Task: estimate the DFT (PBEsol) result for Fe2ErB2 [I4/mmm].
Answer: density 8.71 g/cm³ and states at Fermi level 0.58 per eV per atom

Task: estimate the r2SCAN+rVV10 result for the (1 1 2) face of γ-ZrH.
Answer: work function 3.02 eV

Task: estimate the r2SCAN+rVV10 result for InCdBr3 [Pnma].
Answer: density 5.27 g/cm³, energy above competing phases -1 meV/atom and cohesive energy 2.61 eV/atom

Task: estimate the BEEF-vdW result for Ba2PO4I [P2_1/c].
Answer: net magnetic moment 0.00 μB/atom

Q: What does r2SCAN+rVV10 give for CaAcTeI3 [P21/m]?
A: The formation energy is -1.84 eV/atom.

Q: What does r2SCAN meta-GGA give for LiBaPt [P4/nmm]?
A: The volume is 24.6 Å³/atom.

Q: What does r2SCAN+rVV10 give for CaB2C2 [I4/mcm]?
A: The volume is 10.5 Å³/atom.

Task: estimate the DFT code (r2SCAN) result for Ga-doped (10^20.07 cm⁻³) GeSi with x_Si = 10% and a growth temperature of 800 °C.
Answer: log10 of the holes per cm³ 20.07, log10 of the solubility per cm³ 20.86 and supersaturation -0.541 eV

Q: What does PET-MAD, on a structure that it relaxed and DFT didn't give for the (0 0 1) face of Pt3ScB [P4mm]?
A: The adsorption energy of H by a learned potential, which relaxed the structure is -0.37 eV, the adsorption energy of CH3 by a learned potential, which relaxed the structure is 0.42 eV and the adsorption energy of H less that of CH3 by a learned potential, which relaxed the structure is -0.80 eV.

Q: What does VASP (RPBE) give for Pt3Sn/Pt(111) at −0.7% strain, 100 °C?
A: The d-band centre is -2.12 eV, the lowest exchange energy with the second layer is 0.34 eV, the M-CO stretch of atop CO is 484 cm⁻¹, the desorption temperature is 345 K and the CO coverage is 0.27 ML.

Q: What does r2SCAN+rVV10 give for the (0 1 0) face of β-ZrSi [Cmcm]?
A: The work function is 3.21 eV.

Q: What does a hybrid's calculation of manganese's light (HSE06 ΔSCF on r2SCAN+U's structure, scaled to measurement) give for ZnBaBr4 [Pnna]?
A: The energy of Mn²⁺'s emission is 2.27 eV.